Computed values

With HSE06+D3(BJ), we obtain for TiNAt in Pmmn (on the lattice of HfNAt) a computed energy band gap of 0.25 eV.
With OFR2, we obtain for hexagonal Sb₂Te (uniaxial strain ∥ [112̄0]: -1.5%) a density of states within about 0.2 eV of the Fermi energy of 0.074 states/eV per atom.
Calculations on Hf2Sn3Te10 in P-3m1 (+2% biaxial strain in the (0001) plane, other dimensions held) with r2SCAN+D3(BJ) yield a density of states within about 0.4 eV of the Fermi energy of 0.301 states/eV per atom, a ΔE vs. the undeformed cell of 7.511 meV/atom and an average of the two in-plane principal stresses (tension taken as positive) of 1.797 GPa.
With rVV10, we obtain for Y₃CoAl₃Si₂ in No. 189 (remark: without LO-TO splitting) a highest optical phonon frequency at Γ of 329 1/cm.
With HSE06+D3(BJ), we obtain for C₁₆H₁₀ZnN₄S₄ in No. 5 ((010) biaxial strain, ε = -1%) a conduction-band effective mass of 2.31 m_0.
With rev-vdW-DF2, we obtain for C₇H₅Br₂NO₂ in No. 2 (under an applied pressure of 3 GPa) a computed energy band gap of 2.65 eV.
With r²SCAN, we obtain for YTaGe in No. 139 (in the YZrGe lattice) a density of states within about 0.2 eV of the Fermi energy of 0.873 states/eV per atom.
With r²SCAN, we obtain for B2 IrAl in Pm-3m (+0.75% biaxial strain in the (111) plane) a ΔE vs. the undeformed cell of 2.279 meV/atom and an average of the two in-plane principal stresses (tension taken as positive) of 3.601 GPa.
With GGA-PBEsol, we obtain for r-TiAl₂ ((100) biaxial strain, ε = -2.4%) a density of states within about 0.4 eV of the Fermi energy of 0.443 states/eV per atom, a ΔE vs. the undeformed cell of 14.14 meV/atom and an average of the two in-plane principal stresses (tension taken as positive) of -6.184 GPa.
With DFT-LDA, we obtain for MnIrNiAl in No. 47 a computed energy band gap of 0.00 eV.
Calculations on BaVCl₆ in No. 148 (two-up, one-down spin sequence) with r²SCAN yield a maximum site-projected spin moment of 1.021 μB and an energy relative to the ferromagnetically initialized solution of 3.384 meV per V atom.
With PET-MAD-S 1.6+D3(BJ) (machine-learned potential), we obtain for La6UO12 in R-3 an atomic volume of 16.3 Å3/atom. In the lab, it shows a volume of 16.62 Å³/atom (diffraction).